First-principles data

orthorhombic BiMgSbSr₂ (Cmc2₁, no. 36), (130) face, Sr termination above Mg, from the bulk band edges | r2SCAN+rVV10 | ionisation energy 3.3 eV
monoclinic HKO (P2₁/c, no. 14), (001) face, H termination above O, from the bulk band edges | r2SCAN | ionisation energy 4.6 eV
hexagonal CCuNS (P6₃mc, no. 186), (213̄0) face, CCuNS termination above CCuNS, from the bulk band edges | r2SCAN | ionisation energy 5.1 eV [experimental value: CCuNS (P63mc): ionisation energy 5.67 eV (film, UPS)]
orthorhombic BaCaSn (Pnma, no. 62), (100) face, Ba termination above Ca, from the bulk band edges | HSE06 | ionisation energy 2.2 eV
tetragonal ordered SrZr₀.₂₅Ti₀.₇₅O₃ (P4/mmm, no. 123), (001) face, ZrO₂ termination above SrO, from the bulk band edges | HSE06 | ionisation energy 5.6 eV
Li2ZnSiO4 (P21/c), (010) surface, ending in LiZnO2 over SiO, from the bulk band edges | r2SCAN | ionisation energy 6.8 eV
Bi2WO6 (C2/m), (20-1) surface, ending in 2 O over O, from the bulk band edges | HSE06 | ionisation energy 7.3 eV
Zn3BeS4 (P-43m), (100) surface, ending in half a plane of Zn over 2 S, from the bulk band edges | HSE06 | ionisation energy 6.2 eV
monoclinic FGaO₄S (C2/c, no. 15), (101̄) face, O termination above GaSO₂F, from the bulk band edges | r2SCAN | ionisation energy 9.1 eV
tetragonal ordered Mg₀.₂₅Cd₀.₂₅Zn₀.₅Te (I4̄2m, no. 121), (110) face, MgCdTe₂ termination above Zn₂Te₂, from the bulk band edges | HSE06 | ionisation energy 5.7 eV
monoclinic As₂S₂Se (P2₁/c, no. 14), (100) face, S termination above As, from the bulk band edges | HSE06 | ionisation energy 5.9 eV
orthorhombic CuIrS₄Sn (Imma, no. 74), (101) face, half a layer of Sn termination above Cu, from the bulk band edges | r2SCAN | ionisation energy 5.0 eV
O₃SiZn ilmenite, (112̄3) face, Zn termination above 2 O, from the bulk band edges | HSE06 | ionisation energy 7.7 eV
tetragonal In₂Sb₄SnZn (I4̄2m, no. 121), (001) face, half a layer of Sb termination above 2 In, from the bulk band edges | HSE06 | ionisation energy 4.7 eV
Ruddlesden-Popper Ba₂O₄Zr, (001) face, O termination above Ba, from the bulk band edges | HSE06 | ionisation energy 4.6 eV
chalcopyrite ZnSiAs2 (I-42d), (001) surface, ending in half a plane of As over ZnSi, from the bulk band edges | r2SCAN | ionisation energy 5.4 eV
tetragonal Cl₄GdLi (I4₁/a, no. 88), (001) face, 2 Cl termination above LiGd, from the bulk band edges | HSE06 | ionisation energy 9.0 eV
monoclinic GaLaS₄Sr (P2₁/m, no. 11), (010) face, S termination above SrLaGaS₂, from the bulk band edges | r2SCAN+rVV10 | ionisation energy 6.0 eV
Sr2NbMoO6 (C2/m), (100) surface, ending in Sr2O2 over 2 O, from the bulk band edges | HSE06 | ionisation energy 2.3 eV
monoclinic O₇P₂VZn (P2₁/c, no. 14), (010) face, Zn termination above V, from the bulk band edges | HSE06 | ionisation energy 4.8 eV
NdSeF (P4/nmm), (101) surface, ending in Nd over F, from the bulk band edges | r2SCAN (remark: 4f levels left out) | ionisation energy 4.9 eV
K2SrCu(NO2)6 (Fmmm), (001) surface, ending in 2 O over SrCuN4O4, from the bulk band edges | r2SCAN | ionisation energy 5.3 eV
tetragonal AgAlHg₂S₄ (I4̄2m, no. 121), (001) face, half a layer of Hg termination above 2 S, from the bulk band edges | r2SCAN | ionisation energy 5.7 eV
monoclinic Al₂Ca₄O₁₁Si₂ (C2, no. 5), (201̄) face, half a layer of Ca termination above O, from the bulk band edges | HSE06 | ionisation energy 6.4 eV
tetragonal N₂Sr₂Zn (I4/mmm, no. 139), (101) face, Sr termination above N, from the bulk band edges | r2SCAN | ionisation energy 1.9 eV
orthorhombic Ga₂GeO₄ (Ama2, no. 40), (010) face, half a layer of O termination above Ge, from the bulk band edges | HSE06 | ionisation energy 8.3 eV
zincblende MgS, (210) face, half a layer of S termination above Mg, from the bulk band edges | r2SCAN | ionisation energy 7.0 eV
ZnGeAsP (Cc), (110) surface, ending in half a plane of As over Zn, from the bulk band edges | r2SCAN | ionisation energy 4.8 eV
cubic ordered Mg₀.₂₅Hg₀.₇₅S (P4̄3m, no. 215), (100) face, half a layer of Hg termination above 2 S, from the bulk band edges | r2SCAN+rVV10 | ionisation energy 5.9 eV
orthorhombic Ag₂S₂SnTe (Cmc2₁, no. 36), (110) face, AgSnTeS termination above Ag, from the bulk band edges | r2SCAN+rVV10 | ionisation energy 5.4 eV
Zn3V4(PO4)6 (P-1), (010) surface, ending in O (out of VO3) over VO2 (out of VO3) and P, from the bulk band edges | r2SCAN+U | ionisation energy 6.2 eV
monoclinic ClNbO₈Pb₂Se₂ (P2₁, no. 4), (001) face, Cl termination above Pb and O, from the bulk band edges | r2SCAN | ionisation energy 7.1 eV